Computed values

NbPI (P-6m2) | DFT-r2SCAN | DOS within ~0.2 eV of E_F 0.839 states/eV per atom
anatase TiO2 (No. 141) | rSCAN | average volume per atom 11.4 Å3/atom; vs experiment: volume = 11.17 Å³/atom (diffraction)
GaBNP (P-6m2), -1% biaxial strain in the (0001) plane | PBE+D3(BJ) | average volume per atom 15.2 Å3/atom
B7N4P3 (R3m), +1.5% biaxial strain in the (0001) plane, other dimensions held | DFT-PBEsol | DOS within ~0.4 eV of E_F 0.035 states/eV per atom | strain energy 5.796 meV atom⁻¹ | mean in-plane stress σ_∥ (positive = tensile) 7.730 GPa
hexagonal HfMoN2 (No. 187), under 15 GPa pressure | DFT-r2SCAN | relative change in volume ΔV/V_0 -4.339 %
FeTaSe4 (P-6m2) | rev-vdW-DF2 | average volume per atom 20.4 Å3/atom
rhombohedral InGaScAlO6 (No. 146), +1% uniaxial strain parallel to [0001] | DFT-PBEsol (remark: doubtful) | hole effective mass m_h* harmonically averaged over directions 2.422 mₑ
Si5C3Ge2 (R3m) | DFT-PBE | formation enthalpy 0.27 eV atom⁻¹
SiGe3 (P-4m2) | GFN1-xTB (tight binding) | C44 42.84 GPa | Poisson's ratio (Hill) 0.288 | hardness (Vickers, empirical estimate) 5.397 GPa | aggregate compressional wave velocity V_P 5.284 km/s | aggregate shear-wave velocity V_S 2.881 km/s | θ_D from the mean sound velocity 333.0 K
chalcopyrite AgGaSe2 (I-42d), +3% biaxial strain in the (001) plane | DFT-PBEsol | a 6.102 angstrom | c-axis lattice parameter 10.64 angstrom | mass per unit volume 5.625 g/cm^3 | mean NN distance 2.491 angstrom | distance from silver to the closest atom in its first coordination shell 2.631 angstrom | longest Ag bond length in the first coordination shell 2.631 angstrom; vs experiment: unstrained AgGaSe2 (chalcopyrite, I-42d): a = 5.985, c = 10.9 Å (298 K), density = 5.84 g/cm³ (X-ray)
orthorhombic GaBN2 (No. 25) | rev-vdW-DF2 | electron band mass 0.47 mₑ
tetragonal MgTe3 (No. 113), under biaxial strain of -3% in the (001) plane | DFT-PBEsol | softest optical mode frequency at q = 0 (negative if unstable) 30.34 cm⁻¹
trigonal BaEuSi4 (No. 164) | r²SCAN+rVV10 | average volume per atom 22.9 Å3/atom
monoclinic SnPtS4 (No. 10) | rev-vdW-DF2 | hole effective mass m_h* harmonically averaged over directions 0.441 mₑ
CuAu-type InGaP2 | PET-OMAD-S+D3(BJ) (machine-learned potential) | softest optical mode frequency at q = 0 (negative if unstable) 67.17 cm⁻¹
orthorhombic CoNi3Si8 (No. 47), +1.5% equibiaxial strain in (001), other strain components zero | DFT-r2SCAN (remark: doubtful) | DOS within ~0.4 eV of E_F 0.179 states/eV per atom
hexagonal K3Sb | DFT-r2SCAN | average volume per atom 43.0 Å3/atom; vs experiment: volume = 42.02 Å³/atom (diffraction)
rhombohedral NaBrF6 (No. 148) | PBE0@PBE | calculated direct gap E_g,dir 5.691 eV
rhombohedral Hg2Zn5S6Te (No. 160), under biaxial strain of +2% in the (0001) plane | DFT (LDA) | strain energy 5.944 meV atom⁻¹ | mean in-plane stress σ_∥ (positive = tensile) 2.154 GPa
SbBN2 (P-6m2) | rev-vdW-DF2 | average volume per atom 15.7 Å3/atom
Hf3Se5Te, 2D sheet, strained +1.2% along both in-plane axes | DFT-PBE | calculated direct gap E_g,dir 0.485 eV
BC8 C | non-SCC DFTB (tight binding) | average volume per atom 5.7 Å3/atom; vs experiment: C (Fd-3m): volume = 5.67 Å³/atom (323 K, diffraction)
rhombohedral InGaAl2O6 (No. 146), under biaxial strain of -0.8% in the (0001) plane | DFT (LDA) | electron band mass 0.28 mₑ
orthorhombic Na4Mn4PAs3 (No. 25) | DFT-PBEsol | average volume per atom 17.2 Å3/atom